{"compound": "cubic AuCl6Na2Y", "space_group": "Fm-3m", "system": "pressurized to 6 GPa", "method": "hybrid DFT (HSE06)", "calculated band gap [eV]": 2.85}
{"compound": "cubic O4SiSn", "space_group": "F-43m", "method": "DFT (r2SCAN)", "calculated band gap [eV]": 3.87}
{"compound": "cubic AgCl6K2Sb", "system": "pressurized to 4 GPa", "method": "HSE03", "calculated band gap [eV]": 1.57}
{"compound": "monoclinic As3I3Sb4", "space_group": "C2/m", "method": "PBE+D3(BJ)", "calculated band gap [eV]": 0.00}
{"compound": "β-B4LaO12Sc3", "space_group": "R32", "system": "uniaxial [1-100] strain of -1%", "method": "DFT (PBE)", "calculated band gap [eV]": 4.39}
{"compound": "BiSb3Se2Te4", "system": "isolated sheet, ε_biax = +1% in plane", "method": "HSE06@PBE", "calculated band gap [eV]": 0.98}
{"compound": "tetragonal Y2O2Te (yttrium oxytelluride)", "space_group": "I4/mmm", "method": "hybrid DFT (HSE06)", "calculated band gap [eV]": 1.71}
{"compound": "monoclinic Nb2O10TaV", "space_group": "Pm", "method": "hybrid DFT (HSE06)", "calculated band gap [eV]": 2.85}
{"compound": "orthorhombic AlW7", "space_group": "Cmmm", "method": "DFT (r2SCAN)", "calculated band gap [eV]": 0.00}
{"compound": "α-PbO2-type titanium dioxide", "method": "hybrid DFT (HSE06)", "calculated band gap [eV]": 4.06, "lab value": "TiO2 (Pbcn): optical gap 3.18 eV (nanostructure, roughly, taken as an indirect gap, at an unstated temperature, by EELS and diffuse reflectance, on a nanocrystalline powder)"}
{"compound": "CdZnTe2", "space_group": "R3m", "method": "DFT (LDA)", "calculated band gap [eV]": 0.72}
{"compound": "tetragonal Co2IrPd2Si5", "space_group": "P4mm", "system": "pressurized to 3 GPa", "method": "DFT (r2SCAN)", "calculated band gap [eV]": 0.00}
{"compound": "monoclinic Mo3S4Se4W", "space_group": "Pm", "system": "+2% (001) biaxial strain, out-of-plane dimension fixed", "method": "HSE06@PBE", "calculated band gap [eV]": 1.00}
{"compound": "orthorhombic CFe2S", "space_group": "Pmc21", "method": "DFT (PBE)", "calculated band gap [eV]": 0.00}
{"compound": "HAlO2", "space_group": "Pa-3", "method": "hybrid DFT (HSE06)", "calculated band gap [eV]": 7.31}
{"compound": "TaSbO5", "space_group": "Pm", "method": "hybrid DFT (HSE06)", "calculated band gap [eV]": 3.15}